{"compound": "ilmenite-type CuVO3", "space_group": "R-3, No. 148", "method": "HSE06", "mean atomic volume [Å³ per atom]": 10}
{"compound": "alpha-PbO2-type TiO2", "method": "r2SCAN", "mean atomic volume [Å³ per atom]": 10, "experimental value": "TiO2 (P42/mnm): volume 10.41 Å³/atom (diffraction)"}
{"compound": "Cl3 La4 P2", "space_group": "P-3m1, No. 164", "method": "vdW-DF-cx", "mean atomic volume [Å³ per atom]": 27}
{"compound": "Ba2 Li3 N4 Ta1", "space_group": "C2/c, No. 15", "method": "r2SCAN", "mean atomic volume [Å³ per atom]": 15}
{"compound": "Os1 Pt2 Sc8", "space_group": "C2/m, No. 12", "method": "r2SCAN", "mean atomic volume [Å³ per atom]": 21}
{"compound": "Na2 O4 Pt1 Zn1", "space_group": "P2/c, No. 13", "method": "r2SCAN", "mean atomic volume [Å³ per atom]": 11}
{"compound": "In4 Sb1 Te3", "space_group": "I4/mmm, No. 139", "method": "r2SCAN", "mean atomic volume [Å³ per atom]": 30}
{"compound": "Sn2Te5", "space_group": "C2/m", "method": "HSEsol", "mean atomic volume [Å³ per atom]": 34}
{"compound": "Cs1 O3 V1", "space_group": "Pbcm, No. 57", "method": "r²SCAN+rVV10", "mean atomic volume [Å³ per atom]": 19, "experimental value": "volume 19.11 Å³/atom (diffraction)"}
{"compound": "MnAsO4", "space_group": "P21/c", "method": "r²SCAN+U", "mean atomic volume [Å³ per atom]": 12, "experimental value": "volume 11.89 Å³/atom (293 K, diffraction)"}
{"compound": "tetragonal PbTiO3", "method": "r²SCAN+U", "mean atomic volume [Å³ per atom]": 13, "experimental value": "volume 12.62 Å³/atom (298 K, diffraction)"}
{"compound": "N1 Ti6", "space_group": "P-31m, No. 162", "method": "r2SCAN", "mean atomic volume [Å³ per atom]": 15}
{"compound": "Au10 Ga16 Na5", "space_group": "P63/m, No. 176", "method": "r2SCAN", "mean atomic volume [Å³ per atom]": 18, "experimental value": "volume 18.51 Å³/atom (293 K, diffraction)"}
{"compound": "Sb3 Te2", "space_group": "R-3m, No. 166", "method": "vdW-DF3-opt2", "mean atomic volume [Å³ per atom]": 31}
{"compound": "Ca3 N1 Sb1", "space_group": "P63/mmc, No. 194", "method": "r²SCAN+rVV10", "mean atomic volume [Å³ per atom]": 23, "experimental value": "Ca3 N1 Sb1 (Pm-3m): volume 22.87 Å³/atom (diffraction)"}
{"compound": "Cu3ZnV4O14", "space_group": "P1", "method": "r²SCANh", "mean atomic volume [Å³ per atom]": 13}
{"compound": "Al1 Mg1 O4 Sc1", "space_group": "P21/m, No. 11", "method": "r²SCAN+rVV10", "mean atomic volume [Å³ per atom]": 11}
{"compound": "beta-InSe", "method": "r²SCAN+rVV10", "mean atomic volume [Å³ per atom]": 30}
{"compound": "Hf4TaN4", "space_group": "I4/m", "method": "r2SCAN", "mean atomic volume [Å³ per atom]": 12}
{"compound": "ordered Mg0.5Zn0.5S", "space_group": "P-4m2, No. 115", "method": "r²SCAN+rVV10", "mean atomic volume [Å³ per atom]": 21}
{"compound": "Mo2SiO8", "space_group": "P2/c", "method": "HSE06", "mean atomic volume [Å³ per atom]": 10}
{"compound": "Cd2 Cu1 In1 Se4", "space_group": "Cm, No. 8", "method": "r²SCAN+rVV10", "mean atomic volume [Å³ per atom]": 26}
{"compound": "Cl2 S3 Tl8", "space_group": "C2/m, No. 12", "method": "r²SCAN+rVV10", "mean atomic volume [Å³ per atom]": 31}
{"compound": "N5 Ti4", "space_group": "I4/m, No. 87", "method": "r²SCAN+rVV10", "mean atomic volume [Å³ per atom]": 10}